First-principles data

LDA predicts that NaCl-type MgTe has a volume of 24.9 Å³/atom. Experimentally, MgTe (P63mc) has a volume of 33.00 Å³/atom (diffraction).
vdW-DF-C09 gives HfMoSi in Ima2 a volume of 16.2 Å³/atom.
PET-MAD-S 1.6 (machine-learned potential) predicts that hexagonal MgV4InN2 in P-6m2, no. 187 has a volume of 13.0 Å³/atom.
LDA gives orthorhombic Al5N3O3 in Pmm2, no. 25 a volume of 11.1 Å³/atom.
r2SCAN gives triclinic CuGeF6 in P-1, no. 2 (-1% equibiaxial strain in (001)) a volume of 11.5 Å³/atom.
r2SCAN gives rhombohedral LiCaRuGa3 in R3m, no. 160 (+0.75% equibiaxial strain in (0001)) a volume of 17.7 Å³/atom.
GFN1-xTB (tight binding) predicts that orthorhombic In4P3Sb in Amm2, no. 38 (+0.75% equibiaxial strain in (100)) has a volume of 28.4 Å³/atom.
WC predicts that trigonal RbSnInCl6 in P312, no. 149 has a volume of 33.9 Å³/atom.